First-principles data

Within Eliashberg theory (on r2SCAN's linear response, with PBEsol's spin-orbit correction), TaNb5InSb (P4mm, #99) is found to have a clean-limit coherence length of 256 nm, a λ⟨ω²⟩ (r2SCAN, with any SOC correction) of 162 meV² and a logarithmic average phonon frequency ω_log in r2SCAN, including any spin-orbit correction of 15.7 meV.
CrVO4-type InPO4 was studied in an optimally tuned hybrid with spin-orbit coupling, where its theoretical bandgap equals 6.1 eV. When it is measured, the band gap is 3.8 eV.
Sc3Ni2Os4 (Cmcm, #63) was studied in r2SCAN, quasi-harmonic to first order, where its mean linear thermal expansion coefficient at 300 K from r2SCAN equals 7.2 10⁻⁶/K, its r²SCAN mean coefficient of linear thermal expansion (CLTE) between 300 and 1000 K equals 7.6 10⁻⁶/K, its Grüneisen γ (300 K, r²SCAN) equals 1.74 and its isochoric temperature derivative of pressure at 300 K from r2SCAN equals 4.44 MPa/K.
Within DFT-r2SCAN, Cs6AuCd (Amm2, #38) is found to have a width of the transparency window above the lowest plasmon of 7.69 eV, a width of the energy window where the principal components of Re ε differ in sign of 0.00 eV, a C* of 13, a CIELAB lightness of 59, a color coordinate a* of 9 and a b* color value (+ yellow, − blue) of 10.
Within r2SCAN+rVV10, Zn6(BF4)2As3F (P31m) is found to have a mean atomic volume of 18 Å^3/atom.
LiBiSnS4 (P4/nnc) was studied in r2SCAN+rVV10, where its shear modulus of elasticity equals 12 GPa and its Young's modulus equals 32 GPa.
HfSnS3 (P21/c) was studied in r2SCAN+rVV10, where its ΔEf equals -1.3 eV/atom.
Within DFT-HSE06, Ca3MgGe2Te2O14 (C2/m) is found to have a theoretical direct gap Eg^dir of 4.13 eV, a density ρ of 5.07 g/cc and a formation energy ΔEcp relative to the most competing phases of 56 meV per atom.
Within DFT-r2SCAN, Mn2NiAl2B2 (P2/m, #10) is found to have a magnetic moment per atom of 0.0 μ_B/atom.
TiSn9O20 (C2/m, #12) was studied in DFT-r2SCAN, where its bulk modulus equals 210 GPa.
TaSbO4 (Pna21) was studied in G0W0 with spin-orbit coupling, where its theoretical bandgap equals 4.7 eV. As measured, it has a band gap of 3.7 eV (powder, diffuse reflectance).
Within r2SCAN+U, Cs4NiVO6 (P-1, #2) (remark: the magnetic order is undecided) is found to have a magnetic moment per atom of 0.1 μ_B/atom.